Calculated properties

KScO2 in R-3m by DFT-PBEsol (remark: without LO-TO splitting) => highest zone-center phonon frequency 520 cm-1
bcc Ta, +0.75% equibiaxial strain in (001) by DFT-r2SCAN => resistivity times mean free path, ρλ (in the basal plane) 4.433 10⁻¹⁶ Ω m², resistivity times mean free path, ρλ (along c) 4.226 10⁻¹⁶ Ω m², energy relative to the unstrained cell 1.370 meV/atom, mean in-plane stress, positive in tension 1.669 GPa
cristobalite-type BPO4 in I-4 by DFT-PBEsol (remark: without LO-TO splitting) => highest zone-center phonon frequency 1098 cm-1
TiWMoAl in F-43m by DFT-r2SCAN => density of states within about 0.2 eV of the Fermi level 0.984 states/eV per atom, mean Fermi velocity 2.592 10⁵ m/s, shear modulus (Hill average) 48.91 GPa, Young's modulus (Hill average) 135.8 GPa, elastic constant C11 221.6 GPa, elastic constant C12 194.4 GPa
CsCl-type RuAl by PET-OMat-S (machine-learned potential) => volume 13.6 Å³/atom; vs experiment: volume 13.39 Å³/atom (diffraction)
NbVN2 in P-6m2 by DFT-PBEsol => density of states within about 0.2 eV of the Fermi level 0.156 states/eV per atom, mean Fermi velocity 2.428 10⁵ m/s, Drude plasma energy (mean over directions) 1.610 eV, Drude plasma energy (in the basal plane) 1.741 eV, Drude plasma energy (along c) 1.309 eV, resistivity times mean free path, ρλ (mean over directions) 51.14 10⁻¹⁶ Ω m²
B19 WIr by DFT-PBEsol => density of states within about 0.2 eV of the Fermi level 0.603 states/eV per atom, mean Fermi velocity 5.888 10⁵ m/s, Drude plasma energy (mean over directions) 6.720 eV, resistivity times mean free path, ρλ (mean over directions) 7.297 10⁻¹⁶ Ω m²
fcc Ca in Fm-3m by DFT-PBEsol => electron-phonon coupling constant λ 0.151, electrons' mean free path at 300 K 15.84 nm
2H-AgGaO2 by DFT (LDA) => calculated smallest direct gap 1.880 eV; vs experiment: AgGaO2 (β, Pna21): band gap 2.1 eV
MgBe2N2 in P-3m1, uniaxial strain ∥ [0001]: -1% by DFT-PBEsol (remark: without LO-TO splitting) => highest zone-center phonon frequency 801 cm-1
diamond (C), P = 3 GPa by PET-OMAD-S (machine-learned potential) => longitudinal speed of sound in a polycrystal 17.30 km/s, transverse speed of sound in a polycrystal 11.54 km/s, elastic Debye temperature 2117 K; vs experiment: C (diamond, Fd-3m) at ambient pressure: longitudinal speed of sound 17.5 km/s, transverse speed of sound 12300 m/s, Debye temperature 2230 K (low-temperature value)
HfTiC2 in P4/mmm by DFT-r2SCAN => lowest optical phonon at the zone centre (negative if imaginary) 219.2 cm⁻¹
ScInN2 in P3m1 by rev-vdW-DF2 => shear modulus (Hill average) 46.55 GPa, Young's modulus (Hill average) 125.0 GPa, elastic constant C11 213.8 GPa, elastic constant C12 115.4 GPa, elastic constant C13 97.84 GPa
double perovskite Ba2InSbO6 by DFT-PBEsol => formation energy -2.28 eV/atom
HfIr3 in Pm-3m by DFT-PBEsol => lattice constant a 3.923 Å, density 20.76 g/cm³, mean distance to the nearest neighbour 2.774 Å, shortest distance from Ir to its first shell of neighbours 2.774 Å, longest distance from Ir to its first shell of neighbours 2.774 Å; vs experiment: a = 3.933 Å
TaWNb2 in Fm-3m by DFT-PBEsol => phonon-limited resistivity at 300 K 9.1 μΩ cm
ZrHfNb2N4 in P-6m2 by DFT (LDA) => density of states within about 0.2 eV of the Fermi level 0.361 states/eV per atom
AlB2-type NbB2 in P6/mmm by PET-OMAD-S (machine-learned potential) => shear modulus (Hill average) 184.1 GPa, Young's modulus (Hill average) 444.4 GPa, elastic constant C11 523.2 GPa, elastic constant C12 99.28 GPa, elastic constant C13 175.4 GPa, elastic constant C33 344.4 GPa; vs experiment: Young's modulus 630 GPa
RbN3 in P4/mmm, -1.5% equibiaxial strain in (100) by PET-MAD-S 1.6 (machine-learned potential) => energy relative to the unstrained cell 1.407 meV/atom, mean in-plane stress, positive in tension -0.830 GPa
KMgP in P4/nmm by DFT-PBEsol (remark: without LO-TO splitting) => highest zone-center phonon frequency 341 cm-1
PtTe in P6_3/mmc, fixed ZrTe cell by DFT-PBEsol (remark: doubtful) => density of states within about 0.2 eV of the Fermi level 0.754 states/eV per atom, mean Fermi velocity 5.102 10⁵ m/s, Drude plasma energy (mean over directions) 6.130 eV, Drude plasma energy (along c) 7.067 eV
ScGaPAs in R3m, on the lattice of InGaPAs by PET-OMAD-S (machine-learned potential) => elastic constant C44 4.39 GPa, Poisson's ratio (Hill average) 0.421
RbAg3Br4 in Pm-3m by DFT-PBEsol => mean electronic relative permittivity 5.331, long-wavelength refractive index (mean over directions) 2.309, birefringence (extraordinary less ordinary index) 0.000
Hg4Te3S in P-43m by DFT-PBEsol => transverse speed of sound in a polycrystal 1.206 km/s, elastic Debye temperature 127.5 K
B1 TaC by PET-MAD-S 1.6 (machine-learned potential) => volume 11.1 Å³/atom; vs experiment: volume 11.04 Å³/atom (diffraction)
half-Heusler TiNiGe in F-43m by WC => calculated band gap 0.67 eV
AgIn3 in P-6m2 by DFT-r2SCAN (remark: doubtful) => mean Fermi velocity 11.26 10⁵ m/s
B3 AlAs, uniaxial strain ∥ [111]: +1.5% by PBEsol on HSE06 bands + SOC => electron mobility at 300 K (mean over directions) 427.3 cm²/(V s), electron mobility at 300 K (along the stress) 480.1 cm²/(V s), electron mobility at 300 K (across the stress, on average) 400.9 cm²/(V s), hole mobility at 300 K (mean over directions) 270.9 cm²/(V s), hole mobility at 300 K (along the stress) 97.22 cm²/(V s), hole mobility at 300 K (across the stress, on average) 357.7 cm²/(V s); vs experiment: AlAs (F-43m): electron mobility 280 cm²/(V s) (300 K, weak doping limit); unstrained AlAs (F-43m): hole mobility 100 cm²/(V s) (300 K)
MgZnO2 in R3m by DFT-PBEsol => lowest optical phonon at the zone centre (negative if imaginary) 115.0 cm⁻¹
MgBe2P2 in P-3m1 by DFT-r2SCAN => volume 14.2 Å³/atom
AlB2 in P6/mmm by vdW-DF-cx => calculated band gap 0.00 eV
Al2PAs in P3m1, +2.4% equibiaxial strain in (0001) by DFT-PBEsol => lattice constant a 4.026 Å, lattice constant c 6.386 Å, density 2.962 g/cm³, mean distance to the nearest neighbour 2.415 Å, shortest distance from P to its first shell of neighbours 2.381 Å, longest distance from P to its first shell of neighbours 2.430 Å